DFT results

We ran GLLB-SC on CaCdF4 [R-3m] (remark: doubtful) and found that its hole conductivity effective mass (directional harmonic mean) is 3.200 m_e. When rhombohedral tungsten disulfide (+2% biaxial strain in (10-10), no Poisson relaxation) is calculated with optB88-vdW (remark: without LO-TO splitting), the highest Γ-point phonon frequency is 418 cm^-1. Measurements on WS2 (P63/mmc) find a highest zone-centre phonon of 438 cm⁻¹ (at 300 K, by infrared reflectance, on a pressed pellet). We ran DFT (PBEsol) on GeSi7 [Cm] and found that its hole conductivity effective mass (directional harmonic mean) is 0.202 m_e. When L12 Fe3Ga [Pm-3m] is calculated with DFT (PBEsol), the electronic density of states near the Fermi level (within about 0.2 eV) is 0.517 states/eV per atom, the Fermi-surface average of vF is 2.614 10⁵ m/s, the spin polarization near the Fermi level is -10.66 % and the maximum site-projected spin moment is 2.303 μ_B. In experiments on Fe3Ga (Fm-3m), the ordered moment is 2.18 μB (for Fe, 298 K, site D). We ran DFT (PBE) on a 2D slab of Ga2SeS (uniaxial ε = -1% along the shortest lattice translation) and found that its calculated smallest direct gap is 2.211 eV. We ran DFT (PBEsol) on Ni3CoSi8 [C2/m] (under uniaxial strain of +0.5% in the [010] direction) and found that its atomic volume is 13 A^3/atom. We ran PBE+D3(BJ) on Ga4Te2SeS [P3m1] (-1.2% (0001) biaxial strain) (remark: without LO-TO splitting) and found that its highest Γ-point phonon frequency is 299 cm^-1. When SnSiO4 [Pc] (uniaxial [010] strain of +3%, laterally clamped) is calculated with r2SCAN meta-GGA, the hole conductivity effective mass (directional harmonic mean) is 5.091 m_e. We ran DFT (PBEsol) on TiHfLaKO6 [F-43m] (under an applied pressure of 2 GPa) and found that its electron effective mass m* is 0.59 m_e. When Sn2Ge5Si [R3m] is calculated with DFT (PBE), the ΔHf is 0.1 eV/atom. We ran DFT (PBEsol) on CsKBrI [P4mm] (+2% biaxial strain in the (100) plane, other dimensions held) (remark: without LO-TO splitting) and found that its highest Γ-point phonon frequency is 87 cm^-1. We ran DFT (PBE) on GaAl3As4 [R3m] and found that its hole conductivity effective mass (directional harmonic mean) is 0.176 m_e. We ran PET-MAD-S 1.6+D3(BJ) (machine-learned potential) on W4SSe7 [P3m1] (+2.4% (0001) biaxial strain) and found that its E_strain is 16.83 meV atom⁻¹ and its avg. in-plane stress (+ = tension) is 5.277 GPa. We ran MS2 on K2WCl6 (potassium hexachlorotungstate(IV)) [Fm-3m] and found that its calculated VBM–CBM gap is 0.0 eV. We ran HSE03 on BiSb3SeTe5 [Cm] (-2% (001) biaxial strain) and found that its calculated smallest direct gap is 0.422 eV. We ran SevenNet-0 (machine-learned potential) on TiSiN2O [Cc] (under uniaxial strain of +1% in the [001] direction) and found that its E_strain is 0.554 meV atom⁻¹ and its uniaxial stress σ (positive in tension) is 1.233 GPa.